DFT results

* TiNa2N2 (P-3m1): GGA-PBEsol atomic volume 14.7 Å³ per atom
* Hg3SeTe2 (C2): PET-OMAD-S (machine-learned potential) atomic volume 28.4 Å³ per atom
* NiRu3 (P4/mmm): PBEsol+DMFT max. long-lived d moment (PM state) 0.187 Bohr magnetons, largest instantaneous d-electron local moment 1.594 Bohr magnetons, effective mass enhancement 1.341
* CuScBaS3 (Cmcm): HSE calculated band gap 1.80 eV; vs measured: band gap 2.06 eV (powder, diffuse reflection spectroscopy)
* fergusonite LuNbO4 (C2/c), +2% uniaxial strain along [010], other dimensions held: HSE06+BSE (remark: doubtful) Eb (lowest direct exciton) 0.837 eV, refractive index at 589 nm including excitonic effects 2.227
* AuPd8Ge2 (C2/m), under biaxial strain of +1.5% in the (001) plane: GGA-PBEsol D(E) averaged from about 0.4 eV below to about 0.4 eV above EF 0.496 states/eV per atom, ΔE vs. the undeformed cell 4.422 meV atom⁻¹, half-trace of the in-plane stress tensor (compression negative) 3.114 GPa
* Hg3S2Se (R3m): Stillinger-Weber (force field) atomic volume 26.1 Å³ per atom
* MgCa4SrS6 (C2/m): MS-PBEl (remark: doubtful: it includes the strain energy of another functional's geometry) E_f -2.05 eV/atom
* PdTl2Se2 (Immm): r²SCAN volumetric mass density 8.373 g/cm3, mean nearest-neighbour distance 2.816 angstrom, lattice parameter a 3.721 angstrom, b lattice parameter 7.575 angstrom, lattice parameter c 9.473 angstrom, average distance from the Tl site to its 17 nearest neighbors 3.764 angstrom
* Ag3Sr (R-3m): HSE12s calculated band gap 0.00 eV
* GaAlAg6Sr4 (Fmm2): HSE D(E) averaged from about 0.4 eV below to about 0.4 eV above EF 0.485 states/eV per atom
* Fe3Rh5 (P4/mmm): PBEsol+DMFT max. long-lived d moment (PM state) 1.940 Bohr magnetons, largest instantaneous d-electron local moment 2.495 Bohr magnetons, effective mass enhancement 3.321
* AlPrBaO4 (I4mm): SevenNet-l3i5 (machine-learned potential) (remark: doubtful: it relaxed to a cell whose proportions differ from the given one's by over 8%; without LO-TO splitting) maximum zone-center phonon frequency (no LO-TO splitting) 613 1/cm
* CaInSn (P63/mmc), at 2 GPa: r²SCAN lattice parameter a 5.110 angstrom, lattice parameter c 6.850 angstrom, volumetric mass density 5.865 g/cm3, mean nearest-neighbour distance 3.104 angstrom
* HgN3 (P21/c), at 1.5 GPa: B1WC calculated band gap 3.32 eV
* VSn2TaO8 (Immm): r²SCAN magnetic moment 0.17 μB/atom
* VHf4CN4 (I4mm): GGA-PBEsol magnetic moment 0.14 μB/atom
* CdAg3 (Pm-3m): PET-OMAD-S (machine-learned potential) (remark: without LO-TO splitting) maximum zone-center phonon frequency (no LO-TO splitting) 163 1/cm
* VRb2Br5 (I4mm): HSEsol largest local magnetic moment (spin contribution) 1.990 Bohr magnetons
* NiPd2Sb4 (R-3m): GGA-PBEsol wavenumber of the lowest-lying optical phonon at the Brillouin zone centre (negative if imaginary) 48.44 1/cm
* Mn2Zr2CGe2 (I4/mmm): LDA atomic volume 13.7 Å³ per atom
* MnCoS3 (P2_1/m): GGA-PBEsol calculated band gap 0.00 eV
* PdPtGeSi (Pm): SevenNet-l3i5 (machine-learned potential) E_f -0.56 eV/atom
* BaTaNO2 (P4/mmm): GW (G0W0@PBE) calculated direct band gap 0.889 eV
* Cd5Se4Te (Immm): PET-OMat-S (machine-learned potential) atomic volume 24.8 Å³ per atom
* Co4PtPd2Ni3 (P4mm), at 10 GPa: EAM (force field) atomic volume 11.6 Å³ per atom
* SrGeCl6 (Fm-3m): SevenNet-0 (machine-learned potential) atomic volume 35.8 Å³ per atom
* Sb2AsTe (R-3m), with the lattice vectors of Bi2AsTe: GGA-PBEsol (remark: doubtful) D(E) averaged from about 0.2 eV below to about 0.2 eV above EF 0.638 states/eV per atom, average Fermi velocity 9.071 10⁵ m/s
* ZnPd3Y2Si4 (P-4m2): PBEsol+SOC D(E) averaged from about 0.2 eV below to about 0.2 eV above EF 0.299 states/eV per atom
* Hg2SnZn3S6 (P1): r²SCAN electron band mass 0.35 m_0
* Cu3SbTe4 (I-42m), +3% biaxial strain in the (001) plane: r²SCAN lattice parameter a 6.259 angstrom, lattice parameter c 11.64 angstrom, volumetric mass density 5.992 g/cm3, mean nearest-neighbour distance 2.619 angstrom, shortest Sb–X distance (X in the first shell) 2.862 angstrom, longest Sb–neighbour distance in the first coordination sphere 2.862 angstrom
* In5FeY3 (P-62m): GGA-PBEsol (remark: not the ground state) D(E) averaged from about 0.2 eV below to about 0.2 eV above EF 0.838 states/eV per atom, near-EF spin polarization -59.82 %, largest local magnetic moment (spin contribution) 1.766 Bohr magnetons, MAE per unit volume (positive for easy-axis anisotropy) 0.763 MJ/m³